Computed values

crystal & space group & functional & result & observed \\
\hline
3R-CuGaO₂ & - & HSE06 & computed lowest direct bandgap 3.80 eV; ρ 6.25 g cm⁻³; energy relative to the most stable decomposition products -20 meV per atom & density = 6.034 g/cm³ (X-ray); CuGaO2 (Pna21): optical gap = 1.47 eV (at an unstated temperature, by diffuse reflectance, on a powder) \\
Ba₃Zr₂Se₃S₄ & I4/mmm & HSE06 & computed lowest direct bandgap 1.26 eV & - \\
Zn₂NF & Pmc2₁ & HSE06 & computed lowest direct bandgap 2.52 eV & - \\
Tl₃AsS₃ & R3m & HSE06 & computed lowest direct bandgap 1.50 eV & - \\
Ga₂TeS₂ & Cc & r2SCAN+rVV10 & computed lowest direct bandgap 1.10 eV & - \\
Bi₂MgI₂ & R3̄m & r2SCAN & computed lowest direct bandgap 0.84 eV & - \\
LiCuI₂ & I4̄2d & HSE06 & computed lowest direct bandgap 3.72 eV & - \\
CrCl₂ & P4₂/mnm & r2SCAN+rVV10 & computed lowest direct bandgap 1.37 eV & - \\